First-principles data

LDA gives Sn2AsF in Pmn21 (remark: doubtful: it includes the strain energy of another functional's geometry) a ΔH<sub>f</sub> of -0.81 eV/atom.

PBEsol gives D023 TiAl<sub>3</sub> (remark: doubtful: it includes the strain energy of another functional's geometry) a ΔH<sub>f</sub> of -0.41 eV/atom. Experiment gives TiAl3 (γ, I4/mmm) a formation enthalpy of -142.3 kJ/mol, or -0.3687 eV/atom.

PBEsol predicts that Ag<sub>3</sub>Ni<sub>3</sub>Sn<sub>2</sub> in P-4m2 has a ΔH<sub>f</sub> of -0.04 eV/atom.

PBE+U gives NaSnNiF<sub>6</sub> in P321 a ΔH<sub>f</sub> of -2.57 eV/atom.

RPBE gives K<sub>2</sub>Sr<sub>8</sub>Si<sub>3</sub>S<sub>5</sub> in Fmm2 (remark: doubtful: it includes the strain energy of another functional's geometry) a ΔH<sub>f</sub> of -0.92 eV/atom.

PBEsol gives Ru<sub>2</sub>Si in Pnma a ΔH<sub>f</sub> of -0.43 eV/atom.

optB88-vdW gives PbSi<sub>5</sub>C<sub>3</sub>Ge<sub>3</sub> in P3m1 (remark: doubtful: it includes the strain energy of another functional's geometry) a ΔH<sub>f</sub> of 0.19 eV/atom.

PET-OMat-S (machine-learned potential) gives MoNb in P4/mmm a ΔH<sub>f</sub> of 0.22 eV/atom.

LDA predicts that CoNiC2 in P4/mmm has a ΔH<sub>f</sub> of 1.26 eV/atom.

PBE predicts that Ti<sub>5</sub>Mn<sub>2</sub>Os<sub>21</sub> in P-3m1 has a ΔH<sub>f</sub> of -0.09 eV/atom.

PET-OMat-S (machine-learned potential) predicts that La<sub>2</sub>SbBi in R-3m has a ΔH<sub>f</sub> of -1.15 eV/atom.

PET-OMat-S+D3(BJ) (machine-learned potential) gives ScGaN2 in R-3m a ΔH<sub>f</sub> of -1.13 eV/atom.

PET-OMat-S (machine-learned potential) gives Ga<sub>2</sub>SbB<sub>3</sub>N<sub>6</sub> in P3m1 a ΔH<sub>f</sub> of -0.17 eV/atom.

PBE predicts that GeSb<sub>2</sub>Se<sub>2</sub>Te<sub>2</sub> in Imm2 (remark: doubtful: it includes the strain energy of another functional's geometry) has a ΔH<sub>f</sub> of -0.07 eV/atom.

LAK predicts that L21 MnCo<sub>2</sub>Ge (remark: doubtful: it includes the strain energy of another functional's geometry) has a ΔH<sub>f</sub> of -0.19 eV/atom. In experiments on it, the formation enthalpy is -127 kJ/mol (give or take 0.031, at 298 K, by direct synthesis calorimetry).

LDA gives BiNiO3 in R3c (spins ferromagnetic) a ΔH<sub>f</sub> of -1.34 eV/atom.